Computed values

HSE06 predicts that Au1 Cs1 Se1 (I4/mmm) has a cell volume per atom of 44.1 Å3/atom. As measured, Au1 Cs1 Se1 (Cmcm) has a volume of 35.34 Å³/atom (diffraction).
r2SCAN+rVV10, calibrated predicts that Cs1 Fe1 Se2 (C2/c) (element: Fe) has a ⁵⁷Fe Mössbauer isomer shift δ of 0.24 mm/s.
r2SCAN+U gives Co1 Fe3 Li2 O6 (C2/m) (remark: the magnetic order is undecided) a net magnetic moment μ of 0.92 μ_B/atom.
r2SCAN predicts that Li4MnO3 (R-3m) has a cell volume per atom of 8.7 Å3/atom.
PBE predicts that Be1 Eu1 O2 (Cmce) has a maximum atomic magnetic moment μ<sub>max</sub> of 6.65 μ_B, a magnetization of 1.76 T and an energy gain of the FM state over the most stable alternative spin configuration of 9 meV per magnetic atom.
HSE06 gives F1 La1 Se1 (P6<sub>3</sub>/mmc) a net magnetic moment μ of 0.00 μ_B/atom.
r2SCAN+U gives Fe1 Mo2 O4 (I4<sub>1</sub>/amd) a calculated lowest direct bandgap of 2.60 eV.
r2SCAN gives Li6YScO6 (R3) a net magnetic moment μ of 0.00 μ_B/atom.
PBE predicts that Lu2WRu3 (P-3m1) has a heat of formation of -0.24 eV/atom.
r2SCAN+rVV10 predicts that Hg1 O1 (P4<sub>2</sub>/ncm) has a heat of formation of -0.40 eV/atom. As measured, Hg1 O1 (montroydite (red, orthorhombic), Pnma) has a formation enthalpy of -90.83 kJ/mol (298.15 K).
r2SCAN gives Pd7 Se2 (P2<sub>1</sub>/c) a net magnetic moment μ of 0.00 μ_B/atom.
DD-RSH-CAM with spin-orbit coupling gives defect chalcopyrite CdAl<sub>2</sub>S<sub>4</sub> a calculated energy gap of 4.72 eV. As measured, CdAl2S4 (I-4) has a band gap of 3.94 eV (single crystal, 85 K, transmittance and reflectance).
PBE gives Na1 S4 Ta1 Tl2 (I-42m) a cell volume per atom of 27.9 Å3/atom.
r2SCAN gives Rh4 Si7 Y4 (Cm) a heat of formation of -1.02 eV/atom.
HSE06 gives C2 Ca1 O6 Tl2 (P-6m2) a calculated lowest direct bandgap of 3.62 eV.
PBE predicts that Na3 Sb1 Te4 (P-43m) has a cell volume per atom of 57.4 Å3/atom.
PBE predicts that Tm3S4 (Pm-3m) has a ρ<sub>calc</sub> of 6.69 g/cc and an electronic density of states at the Fermi level N(E<sub>F</sub>) of 0.20 per eV per atom.
r2SCAN+rVV10 predicts that Bi2 K2 Na1 Y1 (Ibam) has a ρ<sub>calc</sub> of 4.40 g/cc and a cohesive energy per atom of 2.79 eV/atom.
r2SCAN gives Al2 Eu1 Ga2 (I4/mmm) a maximum atomic magnetic moment μ<sub>max</sub> of 6.84 μ_B, a magnetization of 0.82 T, a spin polarization ratio at the Fermi energy (absolute value) of 25 % and an energy gain of the FM state over the most stable alternative spin configuration of 16 meV per magnetic atom. Experimentally, Al2 Eu1 Ga2 (I4/mmm) has a saturation moment per atom of 1.4 μB (tetragonal ordered BaAl4-type, Al on 4d and Ga on 4e, single crystal, 1.8 K, magnetisation isotherms up to 7 T).
r2SCAN+rVV10 gives Cl2 Zr1 (P3m1) a cell volume per atom of 21.2 Å3/atom. Measurements on Cl2 Zr1 (R3m) find a volume of 21.33 Å³/atom (diffraction).
HSE06 predicts that F6 Li2 Pt1 (P4<sub>2</sub>/mnm) has a calculated lowest direct bandgap of 4.86 eV.
r2SCAN predicts that Al1 Ga1 Ru1 (P4/nmm) has a K<sub>0</sub> of 183 GPa.
PBE predicts that K5 P4 U1 (Cmc2<sub>1</sub>) has a maximum atomic magnetic moment μ<sub>max</sub> of 0.14 μ_B, a magnetization of 0.02 T, a spin polarization ratio at the Fermi energy (absolute value) of 22 % and an energy gain of the FM state over the most stable alternative spin configuration of 16 meV per magnetic atom.
r2SCAN+U predicts that Fe1 K1 O2 (Cmcm) has a cell volume per atom of 14.8 Å3/atom. In experiments on Fe1 K1 O2 (Pbca), the volume is 15.55 Å³/atom (diffraction).
r2SCANh gives NaLi2Sb (Fm-3m) a net magnetic moment μ of 0.00 μ_B/atom.
HSE06+D3 predicts that K1 S2 Sb1 (Fdd2) has a cell volume per atom of 25.7 Å3/atom.
PBE predicts that Ge1 Tb1 Ti1 (P4/nmm) has a heat of formation of -0.69 eV/atom.
r2SCAN gives C1 Ge1 Ti1 V1 (P6<sub>3</sub>mc) a ρ<sub>calc</sub> of 6.10 g/cc, a decomposition energy ΔE<sub>d</sub> (compound minus competing phases) of 11 meV per atom, a cohesive energy per atom of 5.92 eV/atom and an electronic density of states at the Fermi level N(E<sub>F</sub>) of 0.43 per eV per atom.
r2SCAN predicts that Cu1 Nb1 Ti1 (P4/nmm) has a ρ<sub>calc</sub> of 7.33 g/cc, a decomposition energy ΔE<sub>d</sub> (compound minus competing phases) of 21 meV per atom, a cohesive energy per atom of 5.08 eV/atom and an electronic density of states at the Fermi level N(E<sub>F</sub>) of 0.88 per eV per atom.
r2SCAN+U predicts that F9 K3 Mg1 Ni2 (P4/mmm) has a net magnetic moment μ of 0.00 μ_B/atom.
the RPA on formation and cohesion (on PBEsol's orbitals) predicts that Ge3 La1 Y1 (C222<sub>1</sub>) has a formation energy from exact exchange plus RPA correlation (EXX+RPA) of -0.78 eV/atom.
r2SCAN+U predicts that Co1 Li4 Mn3 O8 (C2/m) has a heat of formation of -2.02 eV/atom.